Computed values

DFT-PBE predicts that the niobium tantalum oxide NbTa₂O₆ (P3̄m1) has a density of states within about 0.2 eV of the Fermi level of 0.553 states/eV per atom.
DFT (LDA) predicts that the titanium tungsten selenide TiWSe₄ (P6̄m2) (remark: doubtful: the average over energy may be far from the value at the Fermi level itself, and can even change the other way) has a density of states within about 0.4 eV of the Fermi level of 0.296 states/eV per atom.
PBE+D3(BJ) gives Sb2SSeTe (R3m) a formation energy of -0.20 eV per atom.
DFT-PBEsol gives the (110) surface of β-ZrSi (Cmcm) (13.9 Å film) a density of states within about 0.2 eV of the Fermi level of 0.626 states/eV per atom.
DFT (LDA) predicts that a Siᵢ (q = 0) center in SiGe (R3̄m) (64-atom cell, Ge-rich) (remark: doubtful: it includes the strain energy of another functional's geometry) has a formation energy of 3.22 eV.
RPBE predicts that the (112̄0) surface of Ti₂CO (R3̄m) (7.5 Å film) has a density of states within about 0.2 eV of the Fermi level of 0.462 states/eV per atom.
DFT-PBE gives the (112̄0) surface of AlBNP (P3m1) (4.8 Å film) a calculated band gap of 1.44 eV.
DFT (LDA) predicts that the (112̄0) surface of hexagonal WN (P6̄m2) (8.5 Å film) (remark: doubtful: it includes the strain energy of another functional's geometry) has a surface energy of 2.25 J/m².
DFT-r2SCAN predicts that the (11-20) surface of ScInO3 (R-3) (10.7 Å film) has a surface energy of 1.58 J/m².
DFT-PBE predicts that the (001) surface of La₂SO₆ (C2/c) (11.9 Å film) has an ionization energy of 4.73 eV.
DFT-PBE predicts that the (101̄0) surface of indium aluminum gallium nitride In₃AlGa₂N₆ (P31m) (10.1 Å film) has a surface energy of 1.13 J/m².
DFT-PBEsol predicts that a (101̄0) slab of chromium antimonide CrSb (about 10 Å thick, with As for the outermost Sb) has a magnetic moment of 1.51 μB per atom.
DFT-PBEsol gives NbCoNiSi2 (I-4m2) a magnetic moment of 0.06 μB per atom.
PBE+D3(BJ) predicts that a 2D sheet of copper iodide CuI (P3m1) (4 layers) (remark: doubtful) has an ionization energy of 4.73 eV. Experimentally, CuI (F-43m) has an ionisation energy of 5.2 eV.
PBE+D3(BJ) gives TaMoS₂Se₂ (P3m1) (under -1.5% of biaxial strain in the (0001) plane) a lattice constant a of 3.241 Å and a lattice constant c of 12.41 Å.
DFT-r2SCAN predicts that B20 NiSi (P2₁3) has a volume of 11.1 Å³ per atom. In experiments on NiSi (Pnma), the volume is 12.15 Å³/atom (diffraction).